| compound | space group | method | result | lab value |
|---|---|---|---|---|
| calcium indium arsenide (Ca3In2As4) | C2/m | r2SCAN+D3(BJ) | formation enthalpy -0.99 eV per atom | - |
| AlGa intermetallic | R-3m | DFT-PBEsol | average volume per atom 16.7 Å³/atom | - |
| Sc4AgAl3 intermetallic | Pmmm | PET-OMAD-S (machine-learned potential) | average volume per atom 19.0 Å³/atom | - |
| B2 ScZn | Pm-3m | r2SCAN+SOC | average volume per atom 18.5 Å³/atom | volume 18.80 Å³/atom (diffraction) |